## wurtzite magnesium telluride [#186], (0001) in-plane biaxial strain of -1.2%
PBE results
mean atomic volume: 34 Å³ per atom
measured: unstrained MgTe (P63mc): volume = 32.42 Å³/atom (diffraction)

## indium(II) telluride [#12]
LDA results
mean atomic volume: 30 Å³ per atom
measured: InTe (Fm-3m): volume = 29.22 Å³/atom (diffraction)

## La4Bi3 [I-43d]
vdW-DF-C09 results
mean atomic volume: 33 Å³ per atom

## Sn3TiS7Te [#160]
SevenNet-0 (machine-learned potential) results
mean atomic volume: 24 Å³ per atom

## fluorite-type ScH2 [Fm-3m]
PBEsol results
mean atomic volume: 9 Å³ per atom
measured: volume = 9.12 Å³/atom (diffraction)

## Nb [Fm-3m]
RPBE results
mean atomic volume: 19 Å³ per atom
measured: Nb (Im-3m): volume = 18.07 Å³/atom (diffraction)

## AlGa7As8 [#115]
MACE-MPA-0 (machine-learned potential) results
mean atomic volume: 24 Å³ per atom

## TiHfSi2 [#11]
PBEsol results
mean atomic volume: 16 Å³ per atom

## K2SnCl6 [Fm-3m], at 1 GPa
PET-OMat-S (machine-learned potential) results
mean atomic volume: 28 Å³ per atom
measured: K2SnCl6 (Fm-3m) at ambient pressure: volume = 27.45 Å³/atom (diffraction)

## In5P3Bi2 [#119]
r²SCAN results
mean atomic volume: 30 Å³ per atom

## In4Se3 [Pnnm]
PET-OMAD-S (machine-learned potential) results
mean atomic volume: 27 Å³ per atom

## Ga4Te2SeS [P3m1], +2.4% biaxial strain in the (0001) plane
PET-MAD-S 1.6+D3(BJ) (machine-learned potential) results
mean atomic volume: 27 Å³ per atom

## CdPtF6 [R-3]
PBEsol results
mean atomic volume: 14 Å³ per atom
measured: volume = 13.82 Å³/atom (diffraction)

## Hf2WSiO8 [#6]
PET-OMAD-S (machine-learned potential) results
mean atomic volume: 11 Å³ per atom

## Zn3Pt2 [#194]
PBEsol results
mean atomic volume: 17 Å³ per atom

## PdNi3Ge2Si2 [Pm], +3% uniaxial strain along [001]
MACE-MPA-0 (machine-learned potential) results
mean atomic volume: 14 Å³ per atom

## TiZrBa2O6 [#38], (100) in-plane biaxial strain of -1%
PBE results
mean atomic volume: 14 Å³ per atom

## CoAl7 [Pmmm], +0.5% biaxial strain in the (001) plane
MEAM (force field) results
mean atomic volume: 15 Å³ per atom

## AsGa2AlN4 [#115], at 12 GPa
PBEsol results
mean atomic volume: 11 Å³ per atom

## MoWS3Se [#156]
rVV10 results
mean atomic volume: 19 Å³ per atom

## hcp cobalt metal
PBE results
mean atomic volume: 11 Å³ per atom
measured: volume = 11.07 Å³/atom (diffraction)

## GaIn3As4 [#160], (0001) in-plane biaxial strain of +0.8%
MACE-MPA-0 (machine-learned potential) results
mean atomic volume: 29 Å³ per atom

## Al2PSb [#123], at 6 GPa
r²SCAN+D3(BJ) results
mean atomic volume: 18 Å³ per atom

## Sr-fresnoite (TiSr2Si2O8)
PBE results
mean atomic volume: 14 Å³ per atom
measured: volume = 13.38 Å³/atom (293 K, diffraction)

## breithauptite (NiSb) [P63/mmc], -2% uniaxial strain along [0001]
PBEsol results
mean atomic volume: 17 Å³ per atom
measured: unstrained NiSb (P63/mmc): volume = 17.28 Å³/atom (diffraction)

## AuCuV2Se4 [P-6m2], at 10 GPa
SevenNet-l3i5 (machine-learned potential) results
mean atomic volume: 17 Å³ per atom

## chalcopyrite CuGaSe2 [I-42d]
PET-MAD-S 1.6+D3(BJ) (machine-learned potential) results
mean atomic volume: 21 Å³ per atom
measured: volume = 21.76 Å³/atom (293 K, diffraction)

## CdMg3F8 [#221]
PBE+D3 results
mean atomic volume: 11 Å³ per atom

## B2 AuZn [Pm-3m]
RPBE results
mean atomic volume: 17 Å³ per atom
measured: volume = 16.23 Å³/atom (diffraction)

## double perovskite NbLuBa2O6
BLYP results
mean atomic volume: 16 Å³ per atom

## HfZrPbBaO6 [#99], at 5 GPa
PET-OMat-S (machine-learned potential) results
mean atomic volume: 14 Å³ per atom

## HgZn3S4 [Pm], at 4.5 GPa
PET-MAD-S 1.6 (machine-learned potential) results
mean atomic volume: 20 Å³ per atom